{"compound": "LiIn3", "space_group": "Pm-3m", "method": "PW91", "remark": "doubtful", "DOS within ~0.2 eV of E_F [states/eV per atom]": 0.485, "average Fermi velocity [10⁵ m/s]": 10.20}
{"compound": "VAu4", "space_group": "#87", "system": "biaxially strained by -2.4% in the (110) plane", "method": "LDA", "DOS within ~0.2 eV of E_F [states/eV per atom]": 0.948, "spin polarisation in the vicinity of the Fermi level [%]": 75.73, "max. atomic spin moment m_s [μ_B]": 1.695, "ΔE vs. the undeformed cell [meV atom⁻¹]": 10.70, "average in-plane stress (σ_xx + σ_yy)/2 (tensile > 0) [GPa]": -4.444, "experimental value": "unstrained VAu4 (I4/m): ordered moment = 1 μB (for V, pulsed-field magnetization)"}
{"compound": "MgCd2ZnTe4", "space_group": "#47", "system": "at a pressure of 3 GPa", "method": "PBE", "DOS within ~0.2 eV of E_F [states/eV per atom]": 0.359}
{"compound": "ordered ZrS1.5Se0.5", "space_group": "#156", "method": "LDA+SOC", "remark": "doubtful", "DOS within ~0.2 eV of E_F [states/eV per atom]": 0.237}
{"compound": "Ge8SiC", "space_group": "#44", "system": "+2.25% shear deformation between [100] and [010]", "method": "LDA", "DOS within ~0.2 eV of E_F [states/eV per atom]": 0.103}
{"compound": "ordered Nb0.5Ta0.5Mo", "space_group": "#225", "method": "optB86b-vdW", "DOS within ~0.2 eV of E_F [states/eV per atom]": 0.583}
{"compound": "KLaHfNbO6", "space_group": "F-43m", "method": "r2SCAN", "DOS within ~0.2 eV of E_F [states/eV per atom]": 0.262}
{"compound": "ScZrRu3Ni3", "space_group": "#115", "system": "at a pressure of 5 GPa", "method": "PBEsol", "DOS within ~0.2 eV of E_F [states/eV per atom]": 0.993}